First-principles data

At the PBE level, BaMgAgN (F-43m, No. 216) shows a volume of 22 Å³/atom.
According to r²SCAN, GeSi3 (R-3m, No. 166) has a volume of 21 Å³/atom.
According to GFN1-xTB (tight binding), beta-Ga2O3 (C2/m, No. 12) (-2% (100) biaxial strain) has a volume of 11 Å³/atom. Experiment gives unstrained Ga2O3 (C2/m) a volume of 10.44 Å³/atom (273 K, diffraction).
At the GFN1-xTB (tight binding) level, WMoS4 (P-6m2, No. 187) (+2.4% strain applied along the [11-20] axis) shows a volume of 18 Å³/atom.
According to r²SCAN, Pb2HfSnO6 (P4/mmm, No. 123) (at 20 gigapascals) has a volume of 13 Å³/atom.
According to PBE, ScMnB3C (Pbam) has a volume of 8 Å³/atom.
At the PBE+D3(BJ) level, NbWMo2S8 (Imm2, No. 44) (+0.5% (010) biaxial strain) shows a volume of 18 Å³/atom.
At the PBEsol level, B2 CoAl (Pm-3m, No. 221) shows a volume of 11 Å³/atom.
At the LDA level, ZnSnN2 (R3m, No. 160) (+1% (0001) biaxial strain) shows a volume of 13 Å³/atom.
At the PBE+D3(BJ) level, B1 AgCl (-1% (111) biaxial strain) shows a volume of 21 Å³/atom. In experiments on unstrained AgCl (Fm-3m), the volume is 21.33 Å³/atom (diffraction).
At the GFN1-xTB (tight binding) level, Mo3ReS8 (P-6m2, No. 187) (at 1.5 gigapascals) (remark: doubtful: it relaxed to a cell whose proportions differ from the given one's by over 8%) shows a volume of 17 Å³/atom.
At the PET-OMat-S (machine-learned potential) level, Sb (P63/mmc, No. 194) shows a volume of 31 Å³/atom. Measurements on Sb (P63/mmc) find a volume of 25.11 Å³/atom (diffraction).
According to PBEsol, NiAl2 (P-3m1, No. 164) has a volume of 13 Å³/atom.
At the PBEsol level, Zr4GeAs7 (Pm, No. 6) shows a volume of 19 Å³/atom.
At the PBEsol level, KYCu10 (P6/mmm, No. 191) shows a volume of 15 Å³/atom.
At the PBE level, NaPO3 (R-3c, No. 167) (+3% (0001) biaxial strain) shows a volume of 15 Å³/atom. In experiments on unstrained NaPO3 (P21/c), the volume is 13.00 Å³/atom (diffraction).
According to PET-OMat-S (machine-learned potential), β-MnB has a volume of 8 Å³/atom. In experiments on it, the volume is 8.59 Å³/atom (300 K, diffraction).
At the PBE+D3(BJ) level, 1T-PtSe2 (P-3m1, No. 164) (-2% (0001) biaxial strain) shows a volume of 20 Å³/atom. When unstrained PtSe2 (P-3m1) is measured, the volume is 20.18 Å³/atom (diffraction).
At the PBE level, Mn8CN (Fm-3m, No. 225) (remark: doubtful) shows a volume of 11 Å³/atom.
At the CHGNet 0.3.0 (machine-learned potential) level, Sr2HfZrO6 (I4/m, No. 87) (-0.5% (001) biaxial strain) shows a volume of 14 Å³/atom.
According to PBE, Mg5ZnO6 (P2/m) has a volume of 10 Å³/atom.
At the PBE level, MgFeCr4O8 (Imm2, No. 44) (-0.75% strain applied along the [100] axis) shows a volume of 11 Å³/atom.
According to SevenNet-l3i5 (machine-learned potential), Mo2As3 (C2/m, No. 12) has a volume of 18 Å³/atom.
According to MACE-MPA-0 (machine-learned potential), CuScO2 (P-6m2, No. 187) has a volume of 12 Å³/atom. When CuScO2 (P63/mmc) is measured, the volume is 12.79 Å³/atom (250 K, diffraction).